HfTaSe2Te2 (P2/m)
functional: BEEF-vdW
electronic DOS in a window of about ±0.2 eV centered on the Fermi energy: 0.489 states/eV per atom

rhombohedral Cs2SnTeO6 (R3)
functional: r2SCAN meta-GGA
mass per unit volume: 5.104 g/cm3
average nearest-neighbor distance: 2.131 Å
lattice parameter a: 5.480 Å
length of lattice vector c: 22.82 Å
Cs-site bond length averaged over the 6 nearest neighbours: 3.229 Å

monoclinic ScBiSb2Se2Te4 (Pm)
functional: SevenNet-0+D3(BJ) (machine-learned potential)
bulk modulus B0: 36 GPa

orthorhombic Sm6Zn2CuAl3 (Cmmm)
functional: DFT-LDA
magnetic moment per atom: 2.95 μ_B/atom

tetragonal ZnGa2GeN4 (I-42m)
functional: TASK
computed E_gap: 2.70 eV
measured: ZnGa2GeN4 (alloy, P63mc): band gap = 3.02 eV

tetragonal Au3PS4 (I-42m)
functional: r²SCAN+D4
remark: doubtful: it includes the strain energy of another functional's geometry
formation energy from the elements: -0.02 eV/atom

tetragonal YAgCuSi2 (I-4m2)
functional: r2SCAN meta-GGA
computed E_gap: 0.00 eV

orthorhombic MgCd4S5 (Imm2)
functional: PET-OMat-S (machine-learned potential)
G_VRH: 18.24 GPa
Young's modulus E in the Hill approximation: 49.16 GPa
highest Γ-point phonon frequency of the simulation cell: 331.1 1/cm
VRH Poisson's ratio: 0.347
speed of sound (longitudinal, polycrystalline): 4.346 km s⁻¹
shear sound speed (polycrystalline): 2.102 km s⁻¹

orthorhombic CoMo3 (Immm), uniaxially strained by +1% along [001]
functional: r2SCAN meta-GGA
maximum first-shell Co–neighbour separation r_max: 3.129 Å

trigonal Ca2CdZn3Te6 (P3m1)
functional: DFT (PBEsol)
remark: without LO-TO splitting
highest optical phonon frequency at Γ: 242 1/cm

tetragonal TaSb2 (I4/mmm), at the lattice parameters of HfSb2
functional: optB88-vdW
electronic DOS in a window of about ±0.2 eV centered on the Fermi energy: 0.626 states/eV per atom

rhombohedral La2FeZnO6 (R-3), at 10 GPa
functional: r²SCAN-L
magnetic moment per atom: 0.20 μ_B/atom